DFT results

## CaCr₂O₄ (calcium chromite) (space group P2₁/m)
DFT (r2SCAN) results
cell volume per atom: 11.6 Å³/atom
measured: CaCr2O4 (Pmmn): volume = 11.79 Å³/atom (diffraction)

## CoRhCl₆ (space group C2)
r2SCAN+U results
cell volume per atom: 23.2 Å³/atom

## (C₂H₆O)(Cl₂) (space group Cm)
r2SCAN+D4 results
cell volume per atom: 12.1 Å³/atom

## KIrIn₄ (space group P4/nbm), NM calculation
DFT (r2SCAN) results
cell volume per atom: 29.4 Å³/atom